{"formula": "Ga₂N₃Sc", "sg": "Imm2", "xc": "MS2", "calculated minimum direct band gap [eV]": 2.613}
{"formula": "CaO₈P₂Sn", "sg": "C2/m", "xc": "DD-RSH-CAM", "calculated minimum direct band gap [eV]": 8.329}
{"formula": "Ba2SrNAs", "sg": "P4/mmm", "xc": "DFT-HSE06", "calculated minimum direct band gap [eV]": 0.386, "direction-averaged hole mass m_h (harmonic mean) [mₑ]": 0.348}
{"formula": "ordered Ga₀.₂₅Al₀.₇₅P₀.₂₅As₀.₇₅", "sg": "Pm", "xc": "DFT-PBEsol", "calculated minimum direct band gap [eV]": 1.301}
{"formula": "famatinite In₀.₂₅Ga₀.₇₅As", "case": "under 1.5 GPa", "xc": "DFT-HSE06", "calculated minimum direct band gap [eV]": 1.101, "experiment": "In0.25Ga0.75As (alloy, F-43m): band gap = 1.18 eV (film, strained on GaAs, optical measurement)"}
{"formula": "F₆IrLu", "sg": "R3̄", "xc": "DFT-HSE06", "calculated minimum direct band gap [eV]": 4.588}
{"formula": "NiAs-type MgTe", "case": "ε_biax = +3% in the (112̄0) plane", "xc": "HISS+SOC", "calculated minimum direct band gap [eV]": 2.697, "experiment": "unstrained MgTe (F-43m): band gap = 3.6 eV"}
{"formula": "CdMg₄O₆Zn", "sg": "P2/m", "xc": "PBEsol+D3(BJ)", "calculated minimum direct band gap [eV]": 2.653}